Computed values

Q: What does PET-OMAD-S (machine-learned potential) give for tetragonal Al<sub>4</sub>P<sub>3</sub>Bi (space group I-42m)?
A: The bulk modulus K is 69 GPa.

Task: estimate the PET-MAD-S 1.6 (machine-learned potential) result for triclinic Hf<sub>2</sub>Zr<sub>2</sub>Pt<sub>3</sub>Au (space group P1).
Answer: bulk modulus K 118 GPa

Q: What does vdW-DF2 give for trigonal In<sub>2</sub>Al<sub>4</sub>As<sub>3</sub>Sb<sub>3</sub> (space group P3m1)?
A: The bulk modulus K is 41 GPa.

Task: estimate the PET-OMat-S (machine-learned potential) result for In2SSe2 (space group Cc).
Answer: bulk modulus K 18 GPa

Task: estimate the DFT-r2SCAN result for rhombohedral Ta<sub>2</sub>W<sub>3</sub>Nb<sub>2</sub> (space group R-3m).
Answer: bulk modulus K 240 GPa

Task: estimate the SevenNet-0 (machine-learned potential) result for rhombohedral PbZrN<sub>2</sub> (space group R-3m).
Answer: bulk modulus K 152 GPa

Q: What does CAM-B3LYP give for cubic KBaBi (space group F-43m)?
A: The bulk modulus K is 19 GPa.

Q: What does PET-OMAD-S (machine-learned potential) give for trigonal Sc<sub>3</sub>TaSn<sub>2</sub> (space group P-3m1)?
A: The bulk modulus K is 91 GPa.

Q: What does PET-OMAD-S (machine-learned potential) give for Ir5Ag (space group P4/mmm)?
A: The bulk modulus K is 284 GPa.

Task: estimate the DFT-PBEsol result for orthorhombic MgAl<sub>2</sub>Se<sub>4</sub> (space group Ima2) (atomic ordering with C2 symmetry).
Answer: bulk modulus K 42 GPa

Task: estimate the SevenNet-l3i5 (machine-learned potential) result for tetragonal RhCo<sub>4</sub>Ga<sub>5</sub> (space group P4/mmm).
Answer: bulk modulus K 183 GPa

Q: What does MACE-MPA-0 (machine-learned potential) give for orthorhombic Ba<sub>4</sub>Cu (space group Fdd2)?
A: The bulk modulus K is 9 GPa.

Task: estimate the GFN1-xTB (tight binding) result for GaAl5P4As2 (space group Cm).
Answer: bulk modulus K 68 GPa

Task: estimate the EAM (force field) result for rhombohedral MoAu<sub>3</sub> (space group R-3m).
Answer: bulk modulus K 151 GPa

Q: What does SevenNet-0 (machine-learned potential) give for tetragonal TiIr<sub>2</sub>Ni (space group I-4m2)?
A: The bulk modulus K is 232 GPa.

Q: What does r2SCAN+D3(BJ) give for trigonal TeBiCl (space group P3m1)?
A: The bulk modulus K is 23 GPa.
As measured, TeBiCl (hexagonal layered low-pressure phase, P63mc) has a bulk modulus of 29 GPa (high-pressure powder XRD).

Q: What does DFT-PBEsol give for trigonal RbAgSiCl<sub>6</sub> (space group P312)?
A: The bulk modulus K is 16 GPa.

Task: estimate the MACE-MPA-0 (machine-learned potential) result for Ag4Cd2SiGeSe4Te4 (space group C2).
Answer: bulk modulus K 35 GPa

Task: estimate the PET-OMat-S (machine-learned potential) result for tetragonal CaCoPdGe<sub>2</sub> (space group I-4m2).
Answer: bulk modulus K 83 GPa

Task: estimate the PET-OMAD-S (machine-learned potential) result for Ag2C3S3 (space group P-1).
Answer: bulk modulus K 33 GPa

Task: estimate the DFT-PBEsol result for monoclinic SnPt<sub>2</sub>SeS<sub>2</sub> (space group C2/m).
Answer: bulk modulus K 44 GPa

Task: estimate the rVV10 result for triclinic C<sub>24</sub>H<sub>15</sub>BiF<sub>6</sub>O<sub>8</sub>S<sub>8</sub> (space group P-1).
Answer: bulk modulus K 25 GPa

Task: estimate the DFT-PBEsol result for rhombohedral EuCu<sub>2</sub>Al (space group R-3m).
Answer: bulk modulus K 62 GPa

Q: What does DFT-PBEsol give for LaRu3Ni2 (space group P6/mmm)?
A: The bulk modulus K is 196 GPa.

Task: estimate the SevenNet-0 (machine-learned potential) result for hexagonal Y<sub>3</sub>Ni<sub>2</sub>AuAl<sub>3</sub> (space group P-62m).
Answer: bulk modulus K 87 GPa

Task: estimate the DFT-PBEsol result for Sc5Co4Sb (space group P4/mmm).
Answer: bulk modulus K 106 GPa

Task: estimate the PET-OMat-S (machine-learned potential) result for monoclinic LaY<sub>2</sub>In<sub>3</sub>Se<sub>6</sub> (space group C2/c).
Answer: bulk modulus K 35 GPa

Q: What does HISS give for tetragonal Mn<sub>2</sub>AlZn (space group P4/mmm) (remark: doubtful)?
A: The bulk modulus K is 78 GPa.

Task: estimate the DFT-r2SCAN result for PbTeWO6 (space group P3).
Answer: bulk modulus K 50 GPa

Q: What does MACE-MPA-0 (machine-learned potential) give for orthorhombic AlNb<sub>3</sub> (space group Immm)?
A: The bulk modulus K is 165 GPa.
Experiment gives AlNb3 (Pm-3n) a bulk modulus of 177 GPa (powder).

Q: What does MACE-MPA-0 (machine-learned potential) give for hexagonal TiPdSi (space group P-62m)?
A: The bulk modulus K is 151 GPa.

Q: What does EAM (force field) give for tetragonal CoAu<sub>7</sub> (space group I4/mmm) (remark: not the ground state)?
A: The bulk modulus K is 174 GPa.